Computed values

Crystal  Symmetry  Case  Method  Remark  Result  experimental value
Fe2Co2PdPtNi2  R3m  (1,1) superlattice  PBE  -  E_f 0.05 eV/atom  -
MoSe2  -  ultrathin sheet, parallel-stacked bilayer, Se on top of Mo  PBE+D3(BJ)  doubtful  valence band maximum below the vacuum level 5.05 eV  -
WS2  -  ultrathin sheet, parallel-stacked bilayer with S in the hollow position  r2SCAN+rVV10  -  calculated bandgap 1.52 eV  -
Sb2SeTe2  -  sheet, two layers, turned 180°, Se over Sb  PBE+D3  -  calculated bandgap 0.46 eV  -
Hf2C  P42/mnm  -  PBE  -  volume 16.4 Å3/atom  -
RhGe  Pnma  -  r2SCAN  -  E_f -0.56 eV/atom  formation enthalpy = -113.8 kJ/mol, or -0.5897 eV/atom (direct synthesis calorimetry)
Ti2TaNbSi2Ge2  Pmm2  (2,2) superlattice  PBE  -  average nearest-neighbor distance around Nb (CN = 12) 2.854 Å  -
ZrSnHf2O8  Cmmm  (1,1) superlattice  PBE  -  CBM effective mass 0.60 m₀  -
Ni2BC  Pbcm  2 + 2 superlattice  PBE  -  average DOS within approximately ±0.4 eV of the Fermi level 0.459 states/eV per atom  -
ZrNbCN  Pmmm  (3,3) superlattice  WC  doubtful: it includes the strain energy of another functional's geometry  E_f -1.33 eV/atom  -
MoWTe2Se2  P3m1  (2,2) superlattice  LDA  -  calculated bandgap 0.60 eV  -
Hf2SnSiO8  P-1  (1,1) superlattice  SevenNet-l3i5+D3(BJ) (machine-learned potential)  -  Debye temperature from elastic constants 544.2 K  -
SrBaHfZrO6  P4/mmm  2 + 2 superlattice  r2SCAN  -  volume 14.4 Å3/atom  -
InGaS2  -  ultrathin sheet  LDA  doubtful  electron affinity (EA) 4.59 eV  -
MoTe2  -  ultrathin sheet, bilayer, parallel stacking, Te over Te  r2SCAN+rVV10  -  lattice parameter a 3.542 Å; mean NN distance 2.723 Å; z_max − z_min of the atomic positions 11.46 Å; interlayer separation d (center to center) 7.864 Å  -
LaGdGe2Sn2  Pmm2  (2,2) superlattice  PBE  -  average nearest-neighbor distance around Gd (CN = 12) 3.446 Å  -